Calculated properties

LAK gives a sheet of MgCl2 an energy of formation of -2.18 eV per atom.
LDA gives monoclinic Ti2Ni2GeSi3 [Pm, No. 6] an energy of formation of -0.44 eV per atom.
GGA-PBEsol predicts that tetragonal Sc4YN5 [I4/mmm, No. 139] (-0.5% uniaxial strain along [001]) has a density of states within about 0.2 eV of the Fermi level of 0.029 states/eV per atom, an energy relative to the unstrained cell of 0.371 meV/atom and a uniaxial stress, positive in tension of -1.883 GPa.
RPBE gives C14 Laves phase TiFe2 [P6_3/mmc, No. 194] (remark: doubtful) a net moment of 0.83 μB per atom.
HSE06@PBE predicts that 2H-SiC [P6_3mc, No. 186] (-2% biaxial strain in the (11-20) plane) has a theoretical band gap of 3.17 eV. Measurements on unstrained SiC (2H, P63mc) find a band gap of 3.33 eV (indirect).
LDA gives Ru5Si3 [Pbam] a lattice constant a of 5.184 Å, a lattice constant b of 9.729 Å, a lattice constant c of 3.995 Å, a density of 9.719 g/cm³, a mean distance to the nearest neighbour of 2.411 Å and a shortest distance from Si to its first shell of neighbours of 2.359 Å.
PET-MAD-S 1.6 (machine-learned potential) predicts that rhombohedral SnSb7 [R-3, No. 148] has a shear modulus (Hill average) of 19.89 GPa and a Young's modulus (Hill average) of 50.59 GPa.
GGA-PBE gives a free-standing 2D crystal of ZrSnS2Se2 a work function of 5.86 eV.
PBE+D3(BJ) gives hexagonal WVS4 [P-6m2, No. 187] (+1.5% biaxial strain in the (10-10) plane) a net moment of 0.13 μB per atom.
LDA gives MgPbSSe [P3m1] a theoretical band gap of 0.90 eV.
HSE06@PBE gives monoclinic ordered Hf0.5Zr0.5O2 [P2_1/c, No. 14] (+2.25% shear strain between [001] and [010]) a theoretical band gap of 5.74 eV.
GGA-PBE gives a free-standing 2D crystal of MoSe2 (+3% biaxial strain in its plane) an ionization potential of 5.40 eV.
HSE06@PBE gives rhombohedral RbLuSe2 [R-3m, No. 166] (+6.75% shear strain between [11-20] and [1-100]) a theoretical band gap of 2.71 eV.
GGA-PBEsol predicts that gamma-TaNO (+3% biaxial strain in the (001) plane) has a lattice constant a of 13.42 Å, a lattice constant b of 3.966 Å, a lattice constant c of 6.612 Å, a density of 8.396 g/cm³, a mean distance to the nearest neighbour of 1.962 Å and a shortest distance from Ta to its first shell of neighbours of 1.908 Å. In experiments on TaNO (C2/m), a = 12.931, b = 3.874, c = 6.698 Å (powder X-ray diffraction, on the paper's own axes).
PET-MAD-S 1.6 (machine-learned potential) gives cubic Ag3NbS4 [P-43m, No. 215] a shear modulus (Hill average) of 14.48 GPa, a Young's modulus (Hill average) of 35.55 GPa, an elastic constant C11 of 52.02 GPa, an elastic constant C12 of 6.57 GPa, an elastic constant C44 of 10.62 GPa and a Poisson's ratio (Hill average) of 0.227.
PBE+U gives orthorhombic Ti2VO5 [Cmcm, No. 63] a net moment of 0.38 μB per atom.
AM05 predicts that tetragonal Ti2RuCu [P4mm, No. 99] has a volume of 14.1 Å³ per atom.
PW91 gives orthorhombic TaNb3C2N2 [Pmm2, No. 25] (-2.25% biaxial strain in the (100) plane) (remark: doubtful: the k-mesh, or the interpolation on it, may be too coarse) a density of states within about 0.2 eV of the Fermi level of 0.440 states/eV per atom.
GGA-PBE gives rhombohedral B13Ge2 [R-3m, No. 166] a density of 3.383 g/cm³, a mean distance to the nearest neighbour of 1.804 Å, a lattice constant a of 6.311 Å, a lattice constant c of 12.20 Å and a mean distance from the Ge site to its 4 nearest neighbours of 2.026 Å.
GGA-PBE predicts that delta′-NbN [P6_3/mmc, No. 194] has a resistivity times mean free path, ρλ (in the basal plane) of 25.60 10⁻¹⁶ Ω m² and a resistivity times mean free path, ρλ (along c) of 17.13 10⁻¹⁶ Ω m².
RPBE predicts that cubic Ru2Ni [Fm-3m, No. 225] (on the lattice of Fe2Ni) has a density of states within about 0.2 eV of the Fermi level of 1.617 states/eV per atom, a mean Fermi velocity of 3.494 10⁵ m/s and a largest spin moment on one atom of 0.000 μB.
SevenNet-l3i5 (machine-learned potential) predicts that trigonal ordered Ge0.875Sn0.125 [P3m1, No. 156] (-3% biaxial strain in the (0001) plane) has an energy relative to the unstrained cell of 14.22 meV/atom and a mean in-plane stress, positive in tension of -3.145 GPa.
r²SCAN predicts that monoclinic ordered PdSi0.25Ge0.75 [P2_1/m, No. 11] (at 9 GPa) has a density of states within about 0.4 eV of the Fermi level of 0.252 states/eV per atom.
GGA-PBE gives CuMnSb [I-4m2] (-1% biaxial strain in the (001) plane) a lattice constant a of 4.278 Å, a lattice constant c of 6.132 Å, a density of 7.110 g/cm³, a mean distance to the nearest neighbour of 2.632 Å, a shortest distance from Sb to its first shell of neighbours of 2.632 Å and a longest distance from Sb to its first shell of neighbours of 2.632 Å.